First-principles data

r²SCAN+rVV10 run on monoclinic Ce4IrOs (C2/c) finished: cell volume per atom = 24.6 Å3/atom
DFT-r2SCAN run on hexagonal As2SSc6 (10-10) surface (P-62m) (remark: on (10−10), next to Sc) finished: activation barrier E_a for NH3(ads) dissociation calculated with the r2SCAN functional = 0.62 eV, energy of the NH3 dissociation transition state with the r2SCAN functional = -0.371 eV, r2SCAN energy of NH3 fragments coadsorbed on neighboring sites = -2.72 eV
DFT-r2SCAN run on hexagonal PdRe3 (P6_3/mmc) finished: enthalpy of formation = -0.06 eV per atom
G0W0@r²SCAN run on Ca3SnSe4 (R-3m), start: r²SCAN finished: minimum direct G0W0 band gap (r2SCAN starting point) = 2.50 eV, offset of the smallest direct gap above the band gap in G0W0 starting from r2SCAN = 0.00 eV
DFT-r2SCAN run on hexagonal CIn4N12Zr16 (P6_3mc), NSP calculation finished: enthalpy of formation = -1.47 eV per atom
DFT-HSE06 run on monoclinic AsGe2Hg2P3 (C2) finished: cell volume per atom = 23.1 Å3/atom
DFT-HSE06 run on orthorhombic BeHg2Te3 (Cmc2_1) finished: calculated minimum vertical gap between the valence and conduction bands = 1.22 eV
r²SCAN+rVV10 run on triclinic BaBiGdO6Sr (1-10) surface (P-1) finished: surface energy per unit area = 1.20 J m⁻²
r²SCAN+rVV10 run on 1T-Te2Zr (P-3m1) finished: exfoliation energy per unit area = 20.6 meV/Å^2, non-dispersion part of the exfoliation energy = 5.77 meV/Å^2
DFT-r2SCAN run on hexagonal AlC8Si3Ti12 (P6_3/mmc) finished: magnetic moment = 0.00 μ_B/atom
r²SCAN+rVV10 run on orthorhombic In5La (Cmmm) finished: bulk modulus B_0 = 55 GPa
DFT-r2SCAN run on trigonal Mg2N2Sr (P-3m1), neutral vacant magnesium site (Va_Mg), Mg-rich finished: formation energy E_f = 4.16 eV
DFT-r2SCAN run on cubic OsRhSc2 (110) surface (Fm-3m) finished: surface energy per unit area = 2.13 J m⁻²
r²SCAN+rVV10 run on orthorhombic AlCu2Se3 (Imm2) finished: modulus of elasticity in shear = 24 GPa, Young's modulus = 64 GPa
r²SCANh run on Bi8OsSb3S16Br4 (P-1) finished: calculated E_g = 0.86 eV
DFT-r2SCAN run on tetragonal ordered Ta0.75Nb0.25 (P4/mmm) finished: magnetic moment = 0.00 μ_B/atom
DFT-r2SCAN run on triclinic Cd4O11Sn4 (P1) finished: crystallographic density D_x = 7.44 g/cm³, energy relative to competing phases = 83 meV per atom, cohesive energy of the solid = 4.03 eV per atom
DFT-r2SCAN run on Fe5Ga3Ge2 (Cmcm), (110) surface finished: surface energy per unit area = 1.51 J m⁻²
r²SCAN+U run on Mg2MnNb2O8 (C2/c) finished: formation energy of a surface O vacancy = 5.11 eV
DFT-r2SCAN run on orthorhombic FO7Sb3 (Cmmm) finished: cell volume per atom = 11.9 Å3/atom
derived from a search for surface states (r²SCAN) run on wurtz-stannite CdCu2S4Si finished: surface-to-bulk band gap ratio (semilocal DFT) = 100 %
DFT (LDA) run on hexagonal B2Ta finished: bulk modulus B_0 = 334 GPa; vs experiment: bulk modulus = 336.3 GPa (AlB2-type hexagonal, powder, equation of state from high-pressure X-ray diffraction)
r²SCAN+rVV10 run on CsCl-type AlSc (210) surface finished: vacuum work function = 3.75 eV
DFT-r2SCAN run on Li4AlZrSi2O8(PO4) (Cc) finished: calculated minimum vertical gap between the valence and conduction bands = 5.20 eV
PBE0 run on rhombohedral F48Hf8MnZn7 (R-3) (remark: the magnetic order is undecided) finished: largest atom-resolved magnetic moment = 4.28 μB, magnetization = 0.06 T
DFT-HSE06 run on tetragonal CuSb2Tm (P4/nmm) (remark: 4f levels left out) finished: calculated E_g = 0.00 eV
BEEF-vdW, on RPBE's structures run on rhombohedral La2Te (10-14) surface (R-3m), slab: large finished: ΔE_ads of H* (DFT, BEEF-vdW) = -0.78 eV, ΔE_ads of S* (DFT, BEEF-vdW) = -4.80 eV, BEEF-vdW adsorption energy of H relative to that of S = 4.02 eV
DFT-HSE06 run on orthorhombic LaO3Tm (Pnma) (remark: 4f levels left out) finished: calculated E_g = 6.45 eV
DFT-r2SCAN run on tetragonal ordered Hf0.5Zr0.5O2 (P-4m2) finished: self-trapped hole level depth = 2.46 eV, hole self-trapping energy = 0.705 eV
DFT-r2SCAN run on tetragonal NdScSn (I4/mmm) (remark: 4f moments left out) finished: largest atom-resolved magnetic moment = 0.29 μB, magnetization = 0.14 T, absolute DOS spin polarization at E_F = 69 %, energy change from FM to the most stable non-FM ordering = 21 meV per magnetic atom
the study of a defect in DD-RSH-CAM (with r²SCAN+rVV10's lattice and size correction) run on monoclinic InSSe (P2_1/c), palladium in an interstitial position (Pd_i) finished: depth of the defect donor level below the conduction band edge (DD-RSH-CAM functional) = 1.33 eV
r²SCANh run on cubic AsTe (Fm-3m) finished: magnetic moment = 0.00 μ_B/atom